DFT results

According to WC, a Mg5Zr4(100) slab [I4/mmm, tetragonal] (9.8 Å thick layer) has a work function of 2.69 eV.
According to rVV10, a 2D form of Hf3SnSe8 [P2/m, monoclinic] (1 monolayer) has a work function of 5.89 eV.
According to r2SCAN+SOC, a MgPdGa(10-10) slab [P-62m, hexagonal] (14.9 Å thick layer) has a work function of 4.25 eV.
At the PBEsol level, a Ba3IrO7(100) slab [P4/mbm, tetragonal] (3.9 Å thick layer) shows a work function of 4.50 eV.
At the PBEsol level, a Pt5B2(110) slab [C2/c, monoclinic] (9.0 Å thick layer) shows a work function of 5.23 eV.
According to rVV10, a 2D form of 4Ha-TaSe2 (3-layer-thick film) (remark: doubtful: the cells may differ in a second way, such as a distortion that only some of them made, so their differences needn't come from the stated change) has a work function of 5.55 eV. In the lab, TaSe2 (P63/mmc) shows a work function of 5.5 eV (film, 4 layers, in-situ ultraviolet photoemission).
At the r2SCAN level, a (001)-cut slab of Ti4CSb2 (slab thickness of about 14 Å, indexed in the ordered cell, Ti atoms nearest the surface replaced with Hf) shows a work function of 3.49 eV.
According to HSE06, the (10-11) surface of RuRh4 [R-3m] (4.6 Å film) has a work function of 5.08 eV.
According to PBEsol, a Ni5Ga2Sb(100) slab [I4/mmm, tetragonal] (9.3 Å thick layer) has a work function of 4.76 eV.
At the PBEsol level, an Au3Ag2In(001) slab [P2/m, monoclinic] (12.8 Å thick layer) (remark: doubtful: the k-mesh, or the interpolation on it, may be too coarse) shows a work function of 4.55 eV.
According to LDA, a Zr3InC(110) slab [C2/m, monoclinic] (8.4 Å thick layer) has a work function of 3.67 eV.
According to PBEsol, a (0001) film of Ir4Co (about 11 Å thick ({111} on the underlying cubic axes), with Ru for the outermost Ir) has a work function of 5.23 eV.